Calculated properties

LaYGa$_{2}$O$_{6}$ [R32, #155] (uniaxially strained by +2% along [0001]) was studied in PBEsol, where its mean atomic volume equals 11.5 A^3/atom.

Ni2TeO6 [P42/mnm] was studied in MACE-MPA-0 (machine-learned potential), where its mean atomic volume equals 10.8 A^3/atom.

rock-salt lead monosulfide was studied in PBE, where its mean atomic volume equals 27.1 A^3/atom. When it is measured, the volume is 26.06 Å³/atom (250 K, diffraction).

Within PBEsol, ordered Sn$_{0.125}$Si$_{0.875}$ [P$\bar{4}$3m, #215] (uniaxially strained by +1% along [110]) is found to have a mean atomic volume of 21.7 A^3/atom.

Within PET-OMat-S (machine-learned potential), ordered CdSn$_{0.5}$Si$_{0.5}$O$_{3}$ [R3, #146] ((10$\bar{1}$0)-plane biaxial strain: -1.2%) is found to have a mean atomic volume of 12.0 A^3/atom.

Within rigid-ion Morse (force field), Ruddlesden-Popper Ba2SnO4 [I4/mmm] (+1.5% biaxial strain in the (110) plane) is found to have a mean atomic volume of 16.7 A^3/atom. Measurements on unstrained Ba2SnO4 (I4/mmm) find a volume of 16.17 Å³/atom (diffraction).

TaNbC [P2/m, #10] ((001)-plane biaxial strain: -0.5%) was studied in PET-OMat-S (machine-learned potential), where its mean atomic volume equals 14.0 A^3/atom.

ordered IrPtGe$_{0.5}$Si$_{1.5}$ [Pm, #6] ((001)-plane biaxial strain: +2%) was studied in PET-OMat-S (machine-learned potential), where its mean atomic volume equals 15.6 A^3/atom.

WTiS$_{4}$ [Imma, #74] (under an applied pressure of 5 GPa) was studied in PET-MAD-S 1.6 (machine-learned potential), where its mean atomic volume equals 17.2 A^3/atom.

perovskite magnesium metagermanate [Pnma, #62] was studied in PBE+D3, where its mean atomic volume equals 9.6 A^3/atom. As measured, MgGeO3 (C2/c) has a volume of 10.88 Å³/atom (293 K, diffraction).

LaNiBN [P4/nmm, #129] ((110)-plane biaxial strain: +1.6%) was studied in r2SCAN, where its mean atomic volume equals 13.3 A^3/atom. Experiment gives unstrained LaNiBN (P4/nmm) a volume of 13.29 Å³/atom (diffraction).

Within EAM (force field), CoNiCu [P3m1, #156] is found to have a mean atomic volume of 11.3 A^3/atom.

Within r2SCAN, TaNb4N5 [P-6m2] (+1.2% biaxial strain in the (11-20) plane) is found to have a mean atomic volume of 11.0 A^3/atom.

Within PET-OMat-S (machine-learned potential), MnFe2PdNi8 [P4mm] is found to have a mean atomic volume of 11.5 A^3/atom.

AuCuSn$_{2}$ [P$\bar{3}$m1, #164] (uniaxially strained by +1.5% along [1$\bar{1}$00]) was studied in PBEsol, where its mean atomic volume equals 20.3 A^3/atom.

Within PBE+U, NaVNbO$_{4}$ [C2, #5] is found to have a mean atomic volume of 13.0 A^3/atom.

Within r2SCAN, Cd3HgZn2S6 [Cm] (+1.2% uniaxial strain along [100]) is found to have a mean atomic volume of 23.5 A^3/atom.

C15 HfNi2 [Fd-3m] was studied in PET-MAD-S 1.6 (machine-learned potential), where its mean atomic volume equals 13.5 A^3/atom. Experiment gives HfNi2 (Fd-3m) a volume of 13.72 Å³/atom (diffraction).

WTaO$_{4}$ [I$\bar{4}$m2, #119] (12 GPa, relaxed from I$\bar{4}$m2) was studied in MACE-MPA-0 (machine-learned potential), where its mean atomic volume equals 11.8 A^3/atom.

Within GFN1-xTB (tight binding), ordered Sn$_{0.125}$Ge$_{0.625}$Si$_{0.25}$ [R3m, #160] ((0001)-plane biaxial strain: -1.5%) is found to have a mean atomic volume of 24.2 A^3/atom.

Within MACE-MPA-0 (machine-learned potential), full-Heusler Ni$_{2}$MnSn ((111)-plane biaxial strain: -2.25%) is found to have a mean atomic volume of 13.6 A^3/atom. When unstrained Ni2MnSn (Fm-3m) is measured, the volume is 13.91 Å³/atom (diffraction).

half-Heusler ScPtSb was studied in PBEsol, where its mean atomic volume equals 20.9 A^3/atom.

Within MACE-MPA-0 (machine-learned potential), Li$_{2}$MnNbO$_{4}$ [Imma, #74] is found to have a mean atomic volume of 10.5 A^3/atom.

BaCo$_{2}$Al$_{9}$ [P6/mmm, #191] was studied in PBE, where its mean atomic volume equals 18.0 A^3/atom.

Within MACE-MPA-0 (machine-learned potential), Sb$_{2}$CuSn [Fm$\bar{3}$m, #225] is found to have a mean atomic volume of 23.9 A^3/atom.

Within r2SCAN, BiSbO$_{3}$ [R$\bar{3}$, #148] is found to have a mean atomic volume of 16.0 A^3/atom.

Hg2SeTe [R3m] was studied in PBE, where its mean atomic volume equals 33.7 A^3/atom.

Within PBE+D3(BJ), Ta2Mo2S7Se [P3m1] is found to have a mean atomic volume of 18.4 A^3/atom.

Within SevenNet-l3i5 (machine-learned potential), AuNiCd$_{2}$Pb$_{2}$ [F222, #22] is found to have a mean atomic volume of 22.7 A^3/atom.

lanthanum lutetium oxide [P3m1, #156] ((0001)-plane biaxial strain: +0.75%) was studied in MACE-MPA-0 (machine-learned potential), where its mean atomic volume equals 14.8 A^3/atom.

Nb3Au [Pm-3n] was studied in PBEsol, where its mean atomic volume equals 17.3 A^3/atom. Experiment gives it a volume of 17.66 Å³/atom (diffraction).

Within PBE, FeCoNi [I4mm] (+2% biaxial strain in the (100) plane) is found to have a mean atomic volume of 11.5 A^3/atom.